Simulation summary

We ran DFT-r2SCAN on Hg2ZnTeS2 (space group Imm2) and found that its bulk modulus B_0 is 56 GPa.
When Si5Ge3Sn2 (space group R3m, No. 160) is calculated with PET-OMAD-S (machine-learned potential), the bulk modulus B_0 is 67 GPa.
When cubic ZrC is calculated with r2SCAN+D3(BJ)-ATM, the bulk modulus B_0 is 235 GPa. Measurements on it find a bulk modulus of 206 GPa (298 K).
We ran PET-OMAD-S (machine-learned potential) on Na8Mg3InPb4 (space group P-6m2, No. 187) and found that its bulk modulus B_0 is 20 GPa.
When ZrHf5C3N3 (space group Cm) is calculated with PET-MAD-S 1.6 (machine-learned potential), the bulk modulus B_0 is 215 GPa.
When Ca3SiN (space group Pm-3m) is calculated with DFT (LDA), the bulk modulus B_0 is 68 GPa.
When CuAu-ordered Ga2AsP is calculated with MACE-MPA-0 (machine-learned potential), the bulk modulus B_0 is 76 GPa.
When Ti3CoPd2Ge3 (space group Amm2) is calculated with SevenNet-l3i5 (machine-learned potential), the bulk modulus B_0 is 153 GPa.
We ran SevenNet-0+D3(BJ) (machine-learned potential) on Ba4Zr2HfPbO12 (space group I4/mmm, No. 139) and found that its bulk modulus B_0 is 144 GPa.
When SnSi3CGe3 (space group Cm, No. 8) is calculated with DFT-PBEsol, the bulk modulus B_0 is 89 GPa.
We ran DFT-PBEsol on NaGeNO (space group Pca21, No. 29) and found that its bulk modulus B_0 is 89 GPa.
When Zn2In2Se3S (space group P4/mmm, No. 123) is calculated with PET-OMat-S (machine-learned potential), the bulk modulus B_0 is 61 GPa.
When Ni2GaAs (space group Pmn21) is calculated with PET-OMat-S (machine-learned potential), the bulk modulus B_0 is 129 GPa.
We ran MACE-MPA-0 (machine-learned potential) on BaCu2B2O6 (space group I4/mcm, No. 140) (remark: not the ground state) and found that its bulk modulus B_0 is 56 GPa.
When B3P2N (space group Cmc21) is calculated with GFN1-xTB (tight binding), the bulk modulus B_0 is 214 GPa.
When RuPt4 (space group I4/mmm, No. 139) is calculated with DFT-PBE, the bulk modulus B_0 is 263 GPa.
When Mg2SnSiN4 (space group Pc, No. 7) is calculated with DFT-PBEsol, the bulk modulus B_0 is 148 GPa.
We ran rigid-ion Morse (force field) on ScAlO3 (space group R3c, No. 161) and found that its bulk modulus B_0 is 212 GPa. Experiment gives ScAlO3 (orthorhombic perovskite, Pnma) a bulk modulus of 218 GPa (298 K).
We ran DFT-PBEsol on In2Ga3As3N2 (space group C2, No. 5) and found that its bulk modulus B_0 is 90 GPa.
When Zn6AlGa3O12 (space group Pm, No. 6) is calculated with SevenNet-l3i5 (machine-learned potential), the bulk modulus B_0 is 159 GPa.
When ZrGeO4 (space group Cmmm, No. 65) is calculated with rigid-ion Morse (force field), the bulk modulus B_0 is 275 GPa. Experimentally, ZrGeO4 (I41/a) has a bulk modulus of 238 GPa (high-pressure angle-dispersive powder X-ray diffraction).
We ran SevenNet-0 (machine-learned potential) on Al4PAs2Sb (space group R3m, No. 160) and found that its bulk modulus B_0 is 65 GPa.
When MgMn6Al2GaAs3 (space group P-6m2, No. 187) is calculated with PET-OMat-S (machine-learned potential), the bulk modulus B_0 is 112 GPa.
When SbI3Cl2F6 (space group P-1) is calculated with DFT (LDA), the bulk modulus B_0 is 24 GPa.